DFT results

Q: What does r2SCAN give for Sn₅Sr (P6/mmm)?
A: The frequency of the highest optical mode at q = 0 neglecting LO–TO splitting is 141 cm^-1, the minimum optical vibrational frequency is 40 cm^-1 and the vibrational frequency of strontium moving in phase with its own copies is 89 cm^-1.

Task: estimate the r2SCAN result for HfBaCl₆ (R-3).
Answer: frequency of the highest optical mode at q = 0 neglecting LO–TO splitting 332 cm^-1, phonon frequency ω of the strongest Raman-active mode with 120 < ω < 400 cm⁻¹ 168 cm^-1, scattering efficiency S of the strongest band at Raman shifts from 120 to 400 cm⁻¹ 145.7 10⁻⁹ per cm and steradian, total Raman scattering efficiency in the 120–400 cm⁻¹ range (excluding LO modes) 285.4 10⁻⁹ per cm and steradian and integrated intensity of the strongest Raman peak between 120 and 400 cm⁻¹ relative to the whole spectrum 48 %

Task: estimate the r2SCAN result for LuNi2Ge2 (I4/mmm).
Answer: frequency of the highest optical mode at q = 0 neglecting LO–TO splitting 269 cm^-1, minimum optical vibrational frequency 77 cm^-1 and vibrational frequency of lutetium moving in phase with its own copies 86 cm^-1

Q: What does r2SCAN give for InCuGeO₄ (R3m)?
A: The frequency of the highest optical mode at q = 0 neglecting LO–TO splitting is 1010 cm^-1.

Task: estimate the r2SCAN result for BaPd2AsP (I4/mmm).
Answer: frequency of the highest optical mode at q = 0 neglecting LO–TO splitting 281 cm^-1, minimum optical vibrational frequency 68 cm^-1 and vibrational frequency of barium moving in phase with its own copies 98 cm^-1

Task: estimate the r2SCAN result for α-BaSnP₂O₈.
Answer: frequency of the highest optical mode at q = 0 neglecting LO–TO splitting 1187 cm^-1, phonon frequency ω of the strongest Raman-active mode with 120 < ω < 400 cm⁻¹ 359 cm^-1, scattering efficiency S of the strongest band at Raman shifts from 120 to 400 cm⁻¹ 91.4 10⁻⁹ per cm and steradian, total Raman scattering efficiency in the 120–400 cm⁻¹ range (excluding LO modes) 119.8 10⁻⁹ per cm and steradian and integrated intensity of the strongest Raman peak between 120 and 400 cm⁻¹ relative to the whole spectrum 43 %

When I2O5 (P21/c) is measured, the highest zone-centre phonon is 834 cm⁻¹ (Raman spectroscopy).
Task: estimate the r2SCAN result for I₂O₅ (C2).
Answer: frequency of the highest optical mode at q = 0 neglecting LO–TO splitting 828 cm^-1, phonon frequency ω of the strongest Raman-active mode with 120 < ω < 400 cm⁻¹ 175 cm^-1, scattering efficiency S of the strongest band at Raman shifts from 120 to 400 cm⁻¹ 215.5 10⁻⁹ per cm and steradian, total Raman scattering efficiency in the 120–400 cm⁻¹ range (excluding LO modes) 1059.2 10⁻⁹ per cm and steradian and integrated intensity of the strongest Raman peak between 120 and 400 cm⁻¹ relative to the whole spectrum 5 %

As measured, CaCN2 (R-3m) has a highest zone-centre phonon of 2031 cm⁻¹ (powder, IR absorption).
Q: What does r2SCAN give for CaCN₂ (R-3m)?
A: The frequency of the highest optical mode at q = 0 neglecting LO–TO splitting is 2070 cm^-1, the phonon frequency ω of the strongest Raman-active mode with 120 < ω < 400 cm⁻¹ is 249 cm^-1, the scattering efficiency S of the strongest band at Raman shifts from 120 to 400 cm⁻¹ is 441.3 10⁻⁹ per cm and steradian, the total Raman scattering efficiency in the 120–400 cm⁻¹ range (excluding LO modes) is 441.3 10⁻⁹ per cm and steradian and the integrated intensity of the strongest Raman peak between 120 and 400 cm⁻¹ relative to the whole spectrum is 77 %.

Task: estimate the r2SCAN result for Bi₂PbS₄ (R-3m).
Answer: frequency of the highest optical mode at q = 0 neglecting LO–TO splitting 256 cm^-1

Q: What does r2SCAN give for KZnSO₄F (P6₃)?
A: The frequency of the highest optical mode at q = 0 neglecting LO–TO splitting is 1261 cm^-1, the position of the strongest IR band is 1039 cm^-1, the IR intensity ratio I_max/ΣI is 57 %, the IR intensity of the strongest mode is 1830 km/mol per formula unit and the total IR intensity per unit volume is 26.38 km/mol per Å³.

Q: What does r2SCAN give for ilmenite-type ZnTiO3 (R-3)?
A: The frequency of the highest optical mode at q = 0 neglecting LO–TO splitting is 705 cm^-1, the phonon frequency ω of the strongest Raman-active mode with 120 < ω < 400 cm⁻¹ is 334 cm^-1, the scattering efficiency S of the strongest band at Raman shifts from 120 to 400 cm⁻¹ is 395.6 10⁻⁹ per cm and steradian, the total Raman scattering efficiency in the 120–400 cm⁻¹ range (excluding LO modes) is 1111.9 10⁻⁹ per cm and steradian and the integrated intensity of the strongest Raman peak between 120 and 400 cm⁻¹ relative to the whole spectrum is 17 %.

Task: estimate the r2SCAN result for K₂PoF₆ (P-31m).
Answer: frequency of the highest optical mode at q = 0 neglecting LO–TO splitting 515 cm^-1

Task: estimate the r2SCAN+rVV10 result for AlSCl (P2₁/c).
Answer: frequency of the highest optical mode at q = 0 neglecting LO–TO splitting 543 cm^-1, phonon frequency ω of the strongest Raman-active mode with 120 < ω < 400 cm⁻¹ 287 cm^-1, scattering efficiency S of the strongest band at Raman shifts from 120 to 400 cm⁻¹ 264.6 10⁻⁹ per cm and steradian, total Raman scattering efficiency in the 120–400 cm⁻¹ range (excluding LO modes) 380.4 10⁻⁹ per cm and steradian and integrated intensity of the strongest Raman peak between 120 and 400 cm⁻¹ relative to the whole spectrum 47 %

Experiment gives CsBrF6 (R-3) a highest zone-centre phonon of 562 cm⁻¹ (powder, Raman).
Q: What does r2SCAN give for CsBrF₆ (R-3)?
A: The frequency of the highest optical mode at q = 0 neglecting LO–TO splitting is 558 cm^-1, the phonon frequency ω of the strongest Raman-active mode with 120 < ω < 400 cm⁻¹ is 241 cm^-1, the scattering efficiency S of the strongest band at Raman shifts from 120 to 400 cm⁻¹ is 71.4 10⁻⁹ per cm and steradian, the total Raman scattering efficiency in the 120–400 cm⁻¹ range (excluding LO modes) is 108.1 10⁻⁹ per cm and steradian and the integrated intensity of the strongest Raman peak between 120 and 400 cm⁻¹ relative to the whole spectrum is 16 %.

Task: estimate the r2SCAN result for TiOF (Pmn21).
Answer: frequency of the highest optical mode at q = 0 neglecting LO–TO splitting 678 cm^-1, minimum optical vibrational frequency 109 cm^-1 and rms vibrational wavenumber 342 cm^-1

Task: estimate the r2SCAN result for NaMo2SbO8 (C2).
Answer: frequency of the highest optical mode at q = 0 neglecting LO–TO splitting 962 cm^-1, phonon frequency ω of the strongest Raman-active mode with 700 < ω < 1400 cm⁻¹ 924 cm^-1, scattering efficiency S of the strongest band at Raman shifts from 700 to 1400 cm⁻¹ 431.9 10⁻⁹ per cm and steradian, total Raman scattering efficiency in the 700–1400 cm⁻¹ range (excluding LO modes) 1107.3 10⁻⁹ per cm and steradian and integrated intensity of the strongest Raman peak between 700 and 1400 cm⁻¹ relative to the whole spectrum 13 %